Computed values

NaNiFeF6 (space group R3) by PBE -> largest atomic magnetic moment 3.81 μ_B, magnetisation μ0M 0.30 T
BaCrO2 (space group Cmcm) by r2SCAN -> formation energy -2.40 eV atom⁻¹
CsHoCdTe3 (space group Cmcm) by r2SCAN -> volume per atom 38.1 Å³ per atom; vs measured: volume 36.72 Å³/atom (293 K, diffraction)
Zr2AsTe2 (space group P-3m1) by r²SCAN+rVV10 -> formation energy -1.19 eV atom⁻¹
TaSbO3 (space group F-43m) by HSE06 -> computed bandgap 1.32 eV
β-zinc pyrovanadate by HSE06 -> computed bandgap 3.58 eV
Li2SiF6 (space group P312) by an optimally tuned hybrid (PBE-based) -> computed energy difference ΔEg between the smallest direct and fundamental band gaps using the optimally tuned (OT) hybrid 0.13 eV, tuned fraction of short-range exact exchange 47.7 %, spread of the WF selected for tuning 0.54 Å²
Li2RhCdIn (space group R3m) by r²SCAN+rVV10 -> formation energy -0.33 eV atom⁻¹
Rb4NaTlO4 (space group P21212) by r2SCAN -> net magnetic moment μ 0.00 Bohr magnetons per atom
CsGeIBr2 (space group P4mm) by r²SCAN+rVV10 -> D_calc 4.56 g/cm^3, cohesive energy (E_coh) 2.97 eV atom⁻¹
Ruddlesden-Popper Sr2ZrO4 (space group I4/mmm) by HSE06 -> computed smallest direct band-gap energy Eg,dir 4.95 eV
La3Si2 (space group P4/mbm) by r2SCAN -> volume per atom 28.3 Å³ per atom
RbBi2F7 (space group Cmmm) by r2SCAN -> formation energy -2.68 eV atom⁻¹
TlCl (space group P63/mmc) by HSE06 -> computed smallest direct band-gap energy Eg,dir 3.03 eV; vs measured: TlCl (Pm-3m): smallest direct gap 3.42 eV
Lu7Ir2Te2 (space group Imm2) by r2SCAN -> shear modulus 35 GPa, E 90 GPa
ScFe2P2 (space group I4/mmm) by PBE -> net magnetic moment μ 0.00 Bohr magnetons per atom